PET-MAD-S 1.6 (machine-learned potential) run on ordered CdS0.2Se0.6Te0.2 (No. 160) (remark: without LO-TO splitting) finished: highest Γ-point phonon frequency = 272 cm^-1
TPSS run on kotulskite (PdTe), biaxially strained by +1% in the (0001) plane finished: D(E) averaged from about 0.2 eV below to about 0.2 eV above EF = 0.526 states/eV per atom, average Fermi velocity = 5.760 10⁵ m/s, strain energy Es = 2.138 meV/atom, average in-plane stress (tensile positive) = 1.639 GPa
GGA-PBEsol run on InGaAl4N3P3 (No. 8), uniaxial ε_[100] = +3%, ε⊥ = 0 (remark: without LO-TO splitting) finished: highest Γ-point phonon frequency = 668 cm^-1
r2SCAN meta-GGA run on ordered Pb2HgSe2.5Te0.5 (No. 164) finished: ΔEf = -0.48 eV atom⁻¹
GGA-PBEsol run on Ba2YAg5S6 (No. 12), biaxially strained by +1% in the (010) plane (remark: without LO-TO splitting) finished: highest Γ-point phonon frequency = 322 cm^-1
TM run on Ba3SeO6 (R-3) finished: calculated minimum vertical band gap = 3.123 eV
vdW-DF2 run on ordered Mg0.4Cd0.6S0.2Se0.8 (No. 160), biaxially strained by -1.5% in the (0001) plane finished: calculated VBM–CBM gap = 0.63 eV
r2SCAN+rVV10 run on LiGeAs (No. 166), at the lattice parameters of LiSnAs finished: calculated VBM–CBM gap = 0.00 eV
BEEF-vdW run on Co3RuPd4Si4 (No. 121) finished: magnetization M = 0.20 Bohr magnetons per atom
r2SCAN+SOC run on HfPdIn2 (P4/mmm) finished: D(E) averaged from about 0.2 eV below to about 0.2 eV above EF = 0.349 states/eV per atom, average Fermi velocity = 6.517 10⁵ m/s
AM05 run on Ir2PtNiAl2 (No. 99), at the lattice parameters of Co2PtNiAl2 finished: calculated VBM–CBM gap = 0.00 eV
r2SCAN meta-GGA run on NaBr (No. 136) finished: V/N = 36.3 Å^3/atom; vs experiment: NaBr (Fm-3m): volume = 26.64 Å³/atom (diffraction)
v2-sregTM run on LaZrSi3 (No. 194) finished: D(E) averaged from about 0.2 eV below to about 0.2 eV above EF = 0.245 states/eV per atom
HSE06 hybrid DFT run on ErPdSb (No. 216) finished: magnetization M = 1.00 Bohr magnetons per atom
MACE-MPA-0 (machine-learned potential) run on MgAl2O4 spinel (Fd-3m) finished: V/N = 9.7 Å^3/atom; vs experiment: volume = 9.42 Å³/atom (diffraction)
vdW-DF-C09 run on ordered ZnSe0.5S0.5 (No. 115), (1,1) superlattice finished: calculated VBM–CBM gap = 1.65 eV
TM run on Ga2AlNP2 (P3m1), +2% biaxial strain in the (0001) plane finished: V/N = 17.6 Å^3/atom
r2SCAN meta-GGA run on VMnGa (No. 107), ε_[001] = -0.75%, uniaxial finished: mean strain normal to the load axis = 0.224 %
HSE06 hybrid DFT run on CaPtZn2 (No. 123) finished: D(E) averaged from about 0.2 eV below to about 0.2 eV above EF = 0.356 states/eV per atom, Voigt–Reuss–Hill shear modulus = 26.55 GPa, Hill-averaged Young's modulus = 70.79 GPa, single-crystal elastic constant C11 = 102.1 GPa, single-crystal elastic constant C12 = 68.80 GPa, single-crystal elastic constant C13 = 49.16 GPa
PET-OMAD-S+D3(BJ) (machine-learned potential) run on Ba2AlTaO6 (Fm-3m) finished: incompressibility = 176 GPa
HSE06 hybrid DFT run on Zr3V3N4 (R32) finished: lowest zone-centre optic mode frequency (negative when imaginary) = 157.8 cm^-1
r2SCAN meta-GGA run on PtIn2 (Fm-3m), +1.5% shear strain between [110] and [001] finished: lowest zone-centre optic mode frequency (negative when imaginary) = 134.4 cm^-1
DFT-LDA run on LaY3O4Br2I2 (No. 107) finished: electron effective mass m* = 1.51 mₑ
HSE06 hybrid DFT run on MgPdAu6 (No. 139) finished: V/N = 17.1 Å^3/atom
r2SCAN+D3(BJ) run on YSbS4 (No. 10) finished: length of lattice vector a = 5.838 Å, cell parameter along the b axis = 3.765 Å, c-axis lattice parameter = 6.652 Å, theoretical density = 3.849 g/cm3, mean NN distance = 2.562 Å, mean interatomic distance between yttrium and its 6 nearest neighbouring atoms = 2.729 Å
GGA-PBEsol run on B3N2As (No. 156), under 6 GPa finished: V/N = 7.9 Å^3/atom
PET-OMAD-S (machine-learned potential) run on Ti3Sn (No. 223) finished: Voigt–Reuss–Hill shear modulus = 32.68 GPa, Hill-averaged Young's modulus = 89.21 GPa, single-crystal elastic constant C11 = 186.3 GPa, single-crystal elastic constant C12 = 71.72 GPa, single-crystal elastic constant C44 = 22.03 GPa, polycrystalline Poisson's ratio ν (Hill average) = 0.365
r2SCAN meta-GGA run on Pb2ZnSe2Te (No. 164), at the lattice parameters of Pb2CdSe2Te finished: calculated VBM–CBM gap = 0.26 eV
r2SCAN+SOC run on Ti2GaB6 (No. 166) finished: D(E) averaged from about 0.2 eV below to about 0.2 eV above EF = 0.189 states/eV per atom
r2SCAN meta-GGA run on ZnCd5Te6 (P31m) finished: theoretical density = 5.660 g/cm3, mean NN distance = 2.760 Å, length of lattice vector a = 7.926 Å, c-axis lattice parameter = 7.512 Å, mean interatomic distance between zinc and its 4 nearest neighbouring atoms = 2.664 Å, mean interatomic distance between cadmium and its 4 nearest neighbouring atoms = 2.838 Å
r2SCAN meta-GGA run on BaAu2Ga2 (I4/mmm) finished: ΔEf = -0.62 eV atom⁻¹
DFT-LDA run on WSnS2Se2 (No. 187) finished: V/N = 20.2 Å^3/atom